cubic perovskite KMgF3 (Pm-3m): calculated and measured properties

C12: calculated: PBE 38.71 GPa; SevenNet-0 (machine-learned potential) 40.92 GPa | measured: 43.6 GPa
Transverse speed of sound: calculated: SevenNet-0 (machine-learned potential) 3.796 km/s; PBE 3.788 km/s | measured: 3.938 km/s (cubic perovskite, 298 K, Hill average of single-crystal elastic constants, ultrasonic pulse); 3.934 km/s (perovskite, single crystal, 293 K, Hill average of single-crystal constants, ultrasonic pulse); 3.87 km/s (perovskite structure, polycrystal)
Electronic dielectric constant: calculated: LDA 2.135; PBEsol+D3(BJ) 2.126; PBE 2.05 | measured: 1.85 (single crystal, infrared reflectivity at room temperature)
Static dielectric constant: calculated: PBE 6.905; PBEsol+D3(BJ) 6.536; LDA 6.392 | measured: 5.98; 5.39 (single crystal, infrared reflectivity at room temperature)
C11: calculated: SevenNet-0 (machine-learned potential) 124.8 GPa; PBE 122.8 GPa | measured: 138 GPa
Bulk modulus: calculated: PBE 66.74 GPa; SevenNet-0 (machine-learned potential) 68.89 GPa | measured: 75.6 GPa (cubic perovskite, 298 K, adiabatic, from single-crystal elastic constants, ultrasonic pulse)